At the HSE level, Cu2CdCl4 (I-42m) (with the lattice vectors of Cu2ZnCl4) shows an average nearest-neighbour interatomic distance of 2.358 Å and an average Cd-site bond length (4 nearest neighbors) of 2.481 Å.

At the r²SCAN level, ordered Ta8CuAuAl0.5Ga1.5 (I422) shows an atomic volume of 17 Å^3/atom.

According to BEEF-vdW, HNiSe2 (Pmn21) (on the lattice of HNiS2) has an electronic density of states near the Fermi level (within about 0.2 eV) of 0.323 states/eV per atom.

At the GGA-PBEsol level, In7P2As4Sb (R3m) (under an applied pressure of 4 GPa) shows an atomic volume of 27 Å^3/atom.

At the MN12-SX level, MgGeH6 (R-3) shows a calculated bandgap energy of 1.4 eV.

According to r²SCAN, Ag2HgSiS2Te2 (C2) has an average Si-site bond length (2 nearest neighbors) of 2.126 Å.

At the LDA level, Ga2STe2 (Imm2) (ε_biax = +0.75% in the (100) plane) shows a hole eff. mass (directional harmonic avg.) of 0.386 m0.

At the HSE level, Cs2NpI6 (Fm-3m) (remark: doubtful) shows a hole eff. mass (directional harmonic avg.) of 1.172 m0.

According to GGA-PBEsol, Mg3PtAg2 (P4/mmm) has a softest optical mode frequency at q = 0 (negative if unstable) of 79.12 cm⁻¹, a 589 nm reflectivity of 72.22 %, a refractive index at 589 nm of 1.515, an extinction coefficient κ (λ = 589 nm) of 3.935, a refractive index at 193 nm of 0.851 and an extinction coefficient κ (λ = 193 nm) of 1.292.

Experimentally, LaGaO3 (Pnma) has a bulk modulus of 172 GPa (isothermal equation of state from diffraction to 2.2 GPa). According to r²SCAN, LaGaO3 (Imma) has a bulk elastic modulus of 186 GPa.

According to HSE, CuAgSbO3 (Pc) (at 2.5 GPa) has a lattice parameter a of 5.988 Å, a length of lattice vector b of 5.939 Å, a lattice constant c of 10.40 Å, a crystal density of 7.104 g/cc, an average nearest-neighbour interatomic distance of 1.987 Å and a d_min(Sb–first shell) of 1.923 Å.

According to r2SCAN+SOC, cubic perovskite SrTaO3 (ε_biax = +4.5% in the (110) plane) has an electronic density of states near the Fermi level (within about 0.2 eV) of 0.245 states/eV per atom, a total energy per atom referenced to zero strain of 46.66 meV atom⁻¹ and a mean in-plane stress σ_∥ (positive = tensile) of 12.26 GPa.

At the HSE12s+SOC level, ZrPtAl (P-62m) (-3% [1-100] uniaxial strain) (remark: doubtful: the average over energy may be far from the value at the Fermi level itself, and can even change the other way) shows an electronic density of states near the Fermi level (within about 0.2 eV) of 0.531 states/eV per atom.

At the PET-OMat-S (machine-learned potential) level, MoCrSb4 (Cm) shows an atomic volume of 21 Å^3/atom.

According to HSE06+BSE, BaSnO2 (Pmmn) has a median energy of optical transitions of 5.394 eV.

According to rev-vdW-DF2, NbMoSe4 (Pmma) (remark: doubtful: it includes the strain energy of another functional's geometry) has an energy difference ΔE with respect to the Pmmn ordered configuration of 0.751 meV atom⁻¹.

At the HSE06@PBE level, eitelite Na2MgC2O6 shows a calculated smallest direct gap of 6.781 eV.

According to GGA-PBEsol, Mo5Pt4Mn (P4/mmm) has a bulk elastic modulus of 297 GPa.

At the GGA-PBEsol level, La2Pd2O7 (Fd-3m) (remark: doubtful) shows an average ε_∞ of 9.577 and a directionally averaged long-wavelength refractive index of 3.095.

According to SevenNet-0 (machine-learned potential), YRhH6 (R-3m) has a Hill shear modulus of 18.55 GPa, a Young's modulus (Voigt–Reuss–Hill average) of 51.26 GPa, a C11 of 95.46 GPa, a C12 of 58.98 GPa, a C13 of 52.98 GPa and a C33 of 135.9 GPa.

At the r²SCAN level, Y3Ni4Pb4 (Immm) shows an atomic volume of 21 Å^3/atom.

Experiment gives unstrained SO3 (P21/c) a volume of 13.78 Å³/atom (diffraction). At the r2SCAN+D3(BJ) level, SO3 (P2_1/c) (ε_biax = +1% in the (001) plane) shows an atomic volume of 13 Å^3/atom.

According to LDA, SrHfPb2O6 (F-43m) has a m_e* of 0.36 m0.

According to AK13, ordered Hg0.25Mg0.75Se0.5Te0.5 (R3m) has a hole eff. mass (directional harmonic avg.) of 0.410 m0.

At the HSE level, Li2ZnBr2I2 (P1) (+2% [010] uniaxial strain) shows a m_e* of 0.39 m0.

When MnAlGe (P4/nmm) is measured, the volume is 15.15 Å³/atom (diffraction). At the GGA-PBEsol level, MnAlGe (I4mm) shows an atomic volume of 13 Å^3/atom.

At the r²SCAN level, Ag2Au (P-3m1) shows a formation energy from the elements of 0.0 eV atom⁻¹.

At the HSE level, La12PdAuIn4 (P-62m) shows an electronic density of states near the Fermi level (within about 0.4 eV) of 1.002 states/eV per atom.

According to HSE, Nb2SnS6 (C2/m) has a calculated bandgap energy of 0.0 eV.

At the LDA level, Nb17O47 (P2/m) shows a calculated bandgap energy of 0.0 eV.

According to r2SCAN+D3(BJ), In3Se4 (R-3m) (at 2 GPa) has an electronic density of states near the Fermi level (within about 0.2 eV) of 0.152 states/eV per atom.

At the LMBJ level, Li2MoTe4 (I-42m) (remark: doubtful: the gap is so narrow that the bands may be inverted) shows a hole eff. mass (directional harmonic avg.) of 0.746 m0.